DFT results

With DFT-r2SCAN, we obtain for Ti<sub>2</sub>Hf<sub>2</sub>O<sub>7</sub> [C2/m] a density ρ of 6.131 g/cm3, an average nearest-neighbor distance of 1.962 Å, a unit-cell parameter a of 6.576 Å, a unit-cell edge length b of 8.876 Å, a cell length c of 5.323 Å and a β (conventional cell) of 100.1 degrees.
With DFT-PBEsol, we obtain for InBi<sub>2</sub> [P6/mmm] (uniaxial strain ∥ [1-100]: -0.8%) an atomic volume of 30 Å³/atom.
Calculations on BaMn<sub>2</sub>In<sub>2</sub> [I4/mmm] with DFT-HSE06 yield a magnetic moment of 0.0 Bohr magnetons per atom.
Calculations on In<sub>2</sub>AlP<sub>2</sub>As [Cm] with DFT-HSE06 yield a density ρ of 4.437 g/cm3, an average nearest-neighbor distance of 2.448 Å, a unit-cell parameter a of 13.63 Å, a unit-cell edge length b of 4.103 Å, a cell length c of 5.817 Å and a β (conventional cell) of 115.1 degrees.
Calculations on BiTe (bismuth monotelluride) [Fm-3m] ((001) biaxial strain, ε = -0.75%) with WC yield a computed energy band gap of 0.0 eV.
With DFT-PBEsol, we obtain for HfCoGe<sub>2</sub> [P4/nmm] an E<sub>f</sub> of -0.6 eV/atom.
Calculations on Li<sub>14</sub>Mn<sub>2</sub>O<sub>9</sub> [P-3] ((0001) biaxial strain, ε = +1%) with DFT-HSE06 yield an atomic volume of 9 Å³/atom.
With SOGGA, we obtain for Ta16AgAu [C2/m] a density of states N(E) averaged over approximately E<sub>F</sub> ± 0.4 eV of 0.870 states/eV per atom.
With DFT-HSE06, we obtain for Mn<sub>2</sub>InAl [P4/mmm] (remark: doubtful: it includes the strain energy of another functional's geometry) an E<sub>f</sub> of 0.1 eV/atom.
Calculations on ZrMnZn<sub>3</sub>Hg [R3m] (uniaxial strain ∥ [0001]: +1.6%) with DFT-PBEsol yield a mean transverse normal strain of -0.378 %.
Measurements on C18H10Cl2O2S2 (P-1) at ambient pressure find an optical gap of 2.08 eV (295 K, optical spectroscopy). With HSE06+D3, we obtain for C<sub>18</sub>H<sub>10</sub>Cl<sub>2</sub>O<sub>2</sub>S<sub>2</sub> [P-1] (under 2 GPa pressure) a computed minimum vertical band gap of 1.952 eV.
With r2SCAN+rVV10, we obtain for Fe<sub>3</sub>Cu [Cmcm] an E<sub>f</sub> of 0.1 eV/atom.
Calculations on CrS2 [Fmm2] with r2SCAN+D3(BJ) yield an atomic volume of 16 Å³/atom.
Calculations on Ca2MgHgAs4 [I-4m2] with DFT-HSE06 yield a density of states N(E) averaged over approximately E<sub>F</sub> ± 0.2 eV of 0.066 states/eV per atom.
Calculations on In6BSb7 [R3] with DFT-PBEsol yield an atomic volume of 32 Å³/atom.
With mBJ, we obtain for Sc<sub>5</sub>AgSe<sub>8</sub> [I-4] a hole conductivity effective mass (directional harmonic mean) of 0.927 m₀.